Simulation summary

Compound, Symmetry, System, Theory, Remark, Result, experiment
Sn3N4, P31c, -, SevenNet-l3i5 (machine-learned potential), -, bulk modulus K 107 GPa, "Sn3N4 (Fd-3m): bulk modulus 158 GPa (powder, high-pressure X-ray diffraction in argon)"
monoclinic ordered LiTa0.5Nb0.5O3, C2, -, MACE-MPA-0 (machine-learned potential), -, lowest ω_opt(Γ) (< 0 if imaginary) 41.07 cm⁻¹, -
rhombohedral InGaO3, R-3, -3% uniaxial strain along [11-20], PET-OMat-S (machine-learned potential), -, elastic strain energy 6.509 meV/atom; σ_uniaxial (tensile > 0) -5.792 GPa, -
cubic K2CuSbCl6, Fm-3m, -, HSEsol, -, theoretical minimum direct band gap 2.904 eV, -
tetragonal ordered Mg0.5Zn0.5O, P-4m2, -1.2% biaxial strain in the (100) plane, GW (G₀W₀@PBE), -, theoretical band-gap energy 3.61 eV, "Mg0.5Zn0.5O (alloy, P63mc): band gap 4.5 eV (film)"
Ag3In3SnSb, Pmm2, "+2.4% uniaxial strain along [010], other dimensions held", DFT-PBEsol, -, theoretical band-gap energy 0.00 eV, -
trigonal ZrV2SSe5, P3m1, -3.6% biaxial strain in the (0001) plane, PBE+D3(BJ), -, V/N 19.3 Å³ per atom, -
orthorhombic Cr2PI, Pmn21, -1% uniaxial strain along [001], SevenNet-l3i5 (machine-learned potential), -, V/N 18.8 Å³ per atom, -
rhombohedral ordered ZnS0.5Te0.5, R3m, -0.8% biaxial strain in the (0001) plane, DFT-PBEsol, -, lattice strain Δd/d_0 of the (0001) planes 0.500 %, -
monoclinic ZnV2O6, C2, "+2.25% biaxial strain in the (001) plane, other dimensions held", DFT-PBE, doubtful: it includes the strain energy of another functional's geometry, elastic strain energy -4.600 meV/atom, -
tetragonal NaLaTi2O6, I-42m, +2.4% biaxial strain in the (100) plane, DFT-PBEsol, -, theoretical minimum direct band gap 1.891 eV, -
rhombohedral ordered Mg0.5Cd0.5S0.5Te0.5, R3m, +1% biaxial strain in the (11-20) plane, DFT-PBE, -, V/N 29.8 Å³ per atom, -
orthorhombic ThAu, Cmcm, -, MACE-MPA-0 (machine-learned potential), without LO-TO splitting, top zone-centre optical mode 101 cm⁻¹, -
trigonal AlSc2Ga3N6, P3m1, -, PET-MAD-S 1.6 (machine-learned potential), -, Voigt–Reuss–Hill shear modulus 138.2 GPa; E_VRH 347.4 GPa; elastic constant C11 473.8 GPa; elastic constant C12 148.5 GPa; elastic constant C13 97.37 GPa; elastic constant C33 511.6 GPa, -
orthorhombic NaY2CuS4, Cmcm, -, PBE0, -, theoretical band-gap energy 2.55 eV, -
rhombohedral ordered Ge0.2Sn0.8, R-3m, -, DFT-PBEsol, -, lattice parameter a 4.507 Å; c-axis lattice parameter 55.30 Å; mass density 5.607 g cm⁻³; average nearest-neighbor distance ⟨d_NN⟩ 2.722 Å; minimum first-shell distance around Sn 2.652 Å; longest Sn–neighbour distance in the first coordination sphere 2.834 Å, -